PBE0-1/3 gives Ba3 Ni1 O9 Sb2 (No. 164) a computed max. energy gap near E_F of 3.918 eV, a computed energy gap between occupied and unoccupied states of 3.918 eV and a largest local magnetic moment (spin contribution) of 1.809 Bohr magnetons.
r2SCAN+SOC predicts that Au2 Sb1 Sn1 (No. 166) has a density of electronic states g(E) within roughly 0.2 eV on either side of the Fermi level of 0.460 states/eV per atom and an average band velocity magnitude at E_F of 9.868 10⁵ m/s.
r²SCAN predicts that KICl₂ (potassium dichloroiodate) (No. 15) has a cell volume per atom of 37.9 A^3/atom. When KICl2 (P21/c) is measured, the volume is 33.47 Å³/atom (diffraction).
HSE gives ordered LiAl₀.₂₅Ga₀.₇₅Se₂ (No. 119) a formation energy from the elements of -1.07 eV/atom.
rSCAN predicts that the ordered Ga₀.₂Al₀.₈N(100) surface (No. 82) (film 7.0 angstroms in thickness) has a conduction band minimum below the vacuum level of 5.16 eV.
r2SCAN+SOC gives a neutral Au vacancy (next to 8 Au, 1 Ba and 5 Pd) in BaPd5Au7 (C2) (26-atom cell) a density of electronic states g(E) within roughly 0.4 eV on either side of the Fermi level of 0.498 states/eV per atom.
GGA-PBEsol predicts that Ag1 In1 Y4 (No. 123) has a bulk modulus B_0 of 56 GPa.
r²SCAN gives a neutral Mo monovacancy (site 4 of 4) in Mo3 Ta1 (No. 123) (32-site supercell) (remark: doubtful: the result may have an error that comes from the set-up or the analysis) a mean radial displacement of the defect's first coordination shell (positive outward) of -0.019 Å.
LDA predicts that a neutral Nb monovacancy (site 3 of 3) in C1 N4 Nb3 V2 (No. 156) (40-site supercell) has a density of electronic states g(E) within roughly 0.4 eV on either side of the Fermi level of 0.370 states/eV per atom.
TASK predicts that a (100) slab of CaWO₄ (calcium tungstate) (No. 141) (film 3.7 angstroms in thickness) has a conduction band minimum below the vacuum level of 1.66 eV.
GGA-PBEsol predicts that Gd5 La1 Mg2 Pt1 (No. 38) has a mean separation ⟨d⟩ between gadolinium and its 2 closest neighbors of 3.122 Å.
HSE predicts that the Rh5 Sr1 Y4(110) surface (No. 123) (film 9.6 angstroms in thickness) has a computed VBM–CBM gap of 0.00 eV.
PET-OMat-S (machine-learned potential) predicts that Co2 Mg1 Zr3 (No. 123) has a modulus of rigidity (Hill average) of 25.67 GPa, an E_Hill of 69.95 GPa, an elastic stiffness constant C11 of 131.6 GPa, an elastic stiffness constant C12 of 82.49 GPa, an elastic stiffness constant C13 of 65.14 GPa and an elastic stiffness constant C33 of 95.24 GPa.
GGA-PBEsol gives the O3 Re1 Sr1(100) surface (No. 12) (film 12.3 angstroms in thickness) a surface energy σ of 0.47 J/m².
GGA-PBEsol gives Ag1 S6 V3 (No. 148) a bulk modulus B_0 of 61 GPa.
LDA predicts that a Zn-for-Al substitution (next to 4 P) in ordered In₀.₂₅Al₀.₇₅P₀.₇₅Sb₀.₂₅ (No. 160) (1-in-12 replacement) (remark: doubtful: it includes the strain energy of another functional's geometry) has a substitutional energy of 0.84 eV.